r2SCAN run on ordered Zn0.75Hg0.25S0.5Se0.5 [Cm, #8] finished: density = 5.671 g/cm3, average nearest-neighbor distance = 2.414 Å, lattice constant a = 14.86 Å, lattice constant b = 3.970 Å, c-axis length = 6.932 Å, β angle of the conventional unit cell = 117.6 degrees
r2SCAN run on TiTaC2 (titanium tantalum carbide) [Pmmn, #59], under +4.5% shear between [001] and [100] finished: average nearest-neighbor distance = 2.130 Å, min. Ta–1NN distance = 2.148 Å, longest Ta bond length in the first coordination shell = 2.266 Å
PBE+D3(BJ) run on GeSiCSn [R3m, #160], ε_biax = -3% in the (0001) plane finished: average DOS within approximately ±0.2 eV of the Fermi level = 0.088 states/eV per atom
WC run on Pd-Ni compound PdNi2 [I4/mmm, #139], AFM stacking of FM (110) layers finished: largest local magnetic moment (spin contribution) = 0.230 μ_B
PET-OMAD-S (machine-learned potential) run on ordered In0.5Al0.5P0.5Sb0.5 [P3m1, #156], ε_biax = +2.25% in the (11-20) plane (remark: without LO-TO splitting) finished: highest phonon wavenumber at q = 0 (without LO–TO splitting) = 378 1/cm
SevenNet-0 (machine-learned potential) run on TiYO3 [P3m1], at 10 GPa finished: cell volume per atom = 11.3 Å3/atom; vs lab value: TiYO3 (Pnma) at ambient pressure: volume 11.55 Å³/atom (293 K, diffraction)
PBEsol run on PbVNAs [P3m1] finished: average DOS within approximately ±0.2 eV of the Fermi level = 0.492 states/eV per atom, ⟨vF⟩ = 5.898 10⁵ m/s, spin polarization P close to the Fermi level = 15.04 %, largest local magnetic moment (spin contribution) = 1.356 μ_B
PBEsol+D3(BJ) run on zinc-blende CuI (remark: without LO-TO splitting) finished: highest phonon wavenumber at q = 0 (without LO–TO splitting) = 162 1/cm; vs lab value: highest zone-centre phonon 133 cm⁻¹ (single crystal, 80 K, Raman)